Relaxed structures from a DFT study of Cd on Ce's site in CeO2 (Fm-3m)

They can include metastable forms and reference structures, such as a clean host or a free molecule. Learned potentials proposed many of the starting structures, and made any amorphous part.

A periodic cell (1 Cd, 19 Ce and 40 O atoms, charge +4), relaxed in DD-RSH-CAM with forces of up to 0.11 eV/Å left:
60
Lattice="-2.7188 5.4377 8.1565 8.1565 5.4377 2.7188 -8.1565 5.4377 -2.7188" pbc="T T T"
O -6.916 6.689 -1.584
O -4.121 4.099 -1.336
O -4.154 6.836 -1.332
Ce -2.773 2.813 -0.154
Ce -5.366 5.423 0.107
Ce -2.737 8.059 0.118
O -6.79 6.843 1.235
O -1.344 3.938 1.321
O -4.098 4.104 1.35
O 1.317 6.858 1.312
O -0.135 1.14 1.38
O 1.489 4.135 1.409
O -4.087 6.774 1.384
O -1.443 9.405 1.403
O -4.15 9.512 1.36
O 1.376 9.454 1.423
O -1.368 6.692 1.507
Ce 2.771 5.549 2.704
Ce -5.458 8.182 2.682
Ce 0.01 2.932 2.823
Ce -2.74 5.389 2.753
Ce -0.077 8.112 2.79
Ce -2.807 10.761 2.753
O -1.447 12.289 3.945
O -1.332 4.133 4.048
O -4.078 6.83 4.027
O 1.475 6.804 4.043
O 4.359 6.796 4.021
O -9.629 9.413 3.985
O 1.332 4.152 4.146
O -4.098 9.519 4.064
O 1.344 9.514 4.068
O -6.834 9.578 4.106
O -1.401 9.551 4.081
O -4.182 12.207 4.084
O -1.313 6.849 4.404
Ce -0.025 10.891 5.333
Ce 2.724 8.182 5.428
Ce -2.83 8.258 5.426
Ce -2.747 13.504 5.351
Ce 0.064 5.401 5.454
Ce -5.524 10.947 5.466
O -4.13 6.898 6.727
O 4.118 9.506 6.748
O -4.132 9.608 6.749
O -1.364 12.139 6.71
O 1.327 12.313 6.685
O 1.257 6.906 6.753
O -1.361 9.407 6.794
O 1.387 9.627 6.752
O -4.072 12.244 6.881
O -1.281 6.624 7.901
Ce 2.714 11.052 8.035
Ce -0.065 13.558 8.024
Ce 0.184 8.394 8.128
Ce -2.711 10.875 8.153
O 3.68 9.413 9.357
O 1.295 12.284 9.413
O 1.527 9.589 9.516
Cd 5.113 10.552 10.59

A periodic cell (20 Ce and 40 O atoms), relaxed in DD-RSH-CAM with forces of up to 0.11 eV/Å left:
60
Lattice="-2.7188 5.4377 8.1565 8.1565 5.4377 2.7188 -8.1565 5.4377 -2.7188" pbc="T T T"
O -6.778 6.831 -1.351
O -4.069 4.063 -1.349
Ce -2.706 2.725 0.004
Ce -5.425 5.449 0.002
Ce -2.706 8.165 -0.002
O -4.06 4.112 1.367
O -1.345 4.066 1.351
O 1.376 4.11 1.368
O -6.79 6.786 1.364
O -4.072 6.831 1.354
O -1.351 6.784 1.365
O 1.365 6.831 1.355
O 4.084 6.78 1.367
O -4.07 9.549 1.354
O -1.357 9.502 1.367
O 1.368 9.55 1.356
Ce 0.011 2.729 2.723
Ce -2.706 5.449 2.722
Ce 2.727 5.449 2.724
Ce -5.425 8.167 2.721
Ce 0.011 8.167 2.72
Ce -2.706 10.885 2.722
O -1.354 4.11 4.072
O 1.367 4.066 4.09
O -4.059 6.786 4.077
O -1.338 6.827 4.088
O 1.377 6.788 4.074
O 4.1 6.829 4.087
O 6.82 6.784 4.076
O -9.493 9.504 4.073
O -6.776 9.548 4.091
O -4.06 9.504 4.072
O -1.342 9.546 4.085
O 1.379 9.503 4.074
O -4.071 12.223 4.088
O -1.352 12.264 4.077
Ce 0.012 5.447 5.436
Ce -2.705 8.168 5.437
Ce 2.735 8.165 5.439
Ce -5.422 10.887 5.439
Ce 0.014 10.884 5.438
Ce -2.703 13.605 5.44
O -4.072 6.834 6.794
O -1.356 6.784 6.805
O 1.362 6.826 6.788
O -4.07 9.549 6.791
O -1.349 9.503 6.805
O 1.371 9.546 6.794
O 4.087 9.503 6.806
O -6.779 12.218 6.791
O -1.339 12.221 6.795
O -4.056 12.268 6.807
O 1.378 12.265 6.804
Ce -2.707 5.447 8.158
Ce 0.014 8.162 8.158
Ce -2.704 10.887 8.159
Ce 2.733 10.883 8.16
Ce 0.014 13.601 8.159
O 1.374 9.502 9.513
O 4.095 9.549 9.521
